tetragonal ordered CdS0.8Se0.2 [I-4] was studied in HSE06, where its a equals 9.393 angstrom, its unit-cell parameter c equals 5.940 angstrom, its theoretical density equals 4.875 g cm⁻³, its average nearest-neighbor distance equals 2.561 angstrom and its mean interatomic distance between cadmium and its 4 nearest neighbouring atoms equals 2.573 angstrom.

Within r2SCAN, a beryllium atom occupying a gallium lattice site (site 7 of 7) in triclinic Ga7P2As3Sb2 [P1] (1-in-14 replacement) is found to have an energy of substitution of 0.53 eV.

The neutral carbon vacancy in monoclinic Ga3SiCN3 [Pm] (32-atom host supercell, chemical potentials taken from the elemental phases) was studied in LAK (remark: doubtful: it includes the strain energy of another functional's geometry), where its E_f equals 4.77 eV.

A phosphorus atom occupying an arsenic lattice site (next to 1 Ga and 3 In) in monoclinic AlGaIn2As4 [Pm] (1-in-16 replacement) was studied in MACE-MPA-0+D3(BJ) (machine-learned potential), where its energy of substitution equals -0.20 eV.

The (110) surface of LaBrI2 [P21/m] (11.6 Å film) was studied in HSE06, where its electron affinity χ equals 3.31 eV.

Within PBEsol, neutral bromine on the chlorine site in a sheet of Bi2O2ClBr (biaxial strain ε∥ = -2%, cell size 24 atoms) is found to have an electron affinity χ of 4.48 eV.

A hafnium atom occupying a titanium lattice site in cubic CuMoTiZr [F-43m] (1-in-8 replacement) was studied in PBEsol, where its energy of substitution equals 0.02 eV.

Within r2SCAN+D3(BJ)+SOC, the (11-20) surface of hexagonal RuMoGe [P-6m2] (slab thickness = 4.2 Å) (remark: doubtful: it includes the strain energy of another functional's geometry) is found to have a surface energy γ of 2.55 J m⁻².

Ba2Ag2Cu2SeS3 [Cm] was studied in PBEsol, where its V/N equals 21.5 Å³ per atom.

The neutral aluminum vacancy in cubic AlPtTa [F-43m] (cell size N_atoms = 24) was studied in LDA, where its computed highest occupied to lowest unoccupied eigenvalue gap equals 0.000 eV.

A neutral Nb vacancy in NbSi7C8 [P-4m2] (64-atom cell) was studied in r2SCAN, where its mean density of states in a window of roughly ±0.4 eV centred on EF equals 0.128 states/eV per atom.

trigonal Mg2SrP2O8 [P-3] was studied in SevenNet-0 (machine-learned potential) (remark: without LO-TO splitting), where its highest-frequency Γ mode without LO–TO splitting equals 1144 cm-1.

Within r2SCAN, a neutral Zr vacancy (site 1 of 4) in Hf3Zr4CN6 [P1] (28-atom cell) is found to have a mean density of states in a window of roughly ±0.4 eV centred on EF of 0.247 states/eV per atom.

Within HISS, the (100) surface of tetragonal AlHg2AgS4 [I-42m] (slab thickness = 5.8 Å) is found to have a computed electronic band gap of 3.56 eV.

The (0001) surface of trigonal AuPt2 [P-3m1] (slab thickness = 7.0 Å) was studied in SG4 (remark: doubtful), where its mean density of states in a window of roughly ±0.2 eV centred on EF equals 1.481 states/eV per atom.

As measured, Au (Fm-3m) has a volume of 16.88 Å³/atom (293 K, diffraction). Within PBEsol, Au [Im-3m] is found to have a V/N of 17.3 Å³ per atom.

The (100) surface of orthorhombic MoYO3 [Pnma] (slab thickness = 11.8 Å) was studied in HSE12s (remark: not the ground state; doubtful: it includes the strain energy of another functional's geometry), where its surface energy γ equals 1.58 J m⁻².

Within r2SCAN+D3(BJ)-ATM, the (100) surface of monoclinic GaSn2CuO4 [C2/m] (slab thickness = 5.6 Å) is found to have an electron affinity χ of 2.51 eV.

Within MVS, N substituting for O (site 1 of 3) in V2O5 [Fdd2] (10% N) is found to have a total magnetization of the cell of 1 Bohr magnetons and a largest local magnetic moment (spin contribution) of 0.598 Bohr magnetons.

The neutral indium vacancy (site 2 of 2) in orthorhombic Al3In4Sb7 [Imm2] (cell size N_atoms = 28) was studied in r2SCAN, where its mean radial displacement of the defect's first coordination shell (positive outward) equals -0.366 angstrom and its largest displacement of a host atom equals 0.456 angstrom.

Within TM, the (11-20) surface of trigonal NaKPH [P3m1] (slab thickness = 14.9 Å) is found to have an ionization potential (IP) of 2.86 eV.

In substituting for Sn in La6SnBi [P4/mmm] (1 in 4) was studied in BEEF-vdW (remark: doubtful: it includes the strain energy of another functional's geometry), where its energy of substitution equals 0.77 eV.

The (10-10) surface of rhombohedral PrBa2SbO6 [R-3] (slab thickness = 3.5 Å) was studied in r2SCAN, where its electron affinity χ equals 2.33 eV.

Within r2SCAN, MnAg7AuCu2 [Cm] is found to have a ΔHf of 0.03 eV per atom.